Simulation summary

hexagonal KIBr2 in #194 | SevenNet-l3i5 (machine-learned potential) (remark: without LO-TO splitting) | highest Γ-point phonon frequency: 191 1/cm
CaPbWO6 in P312 | PBEsol (remark: without LO-TO splitting) | highest Γ-point phonon frequency: 751 1/cm
rhombohedral GeSi3 in #166 | PBEsol (remark: without LO-TO splitting) | highest Γ-point phonon frequency: 491 1/cm; vs experiment: Si0.75Ge0.25 (diamond-type random alloy, Fd-3m): highest zone-centre phonon = 502 cm⁻¹ (film, 300 K, Raman scattering)
trigonal SnSi3Ge4 in #156 | GFN1-xTB (tight binding) (remark: without LO-TO splitting) | highest Γ-point phonon frequency: 409 1/cm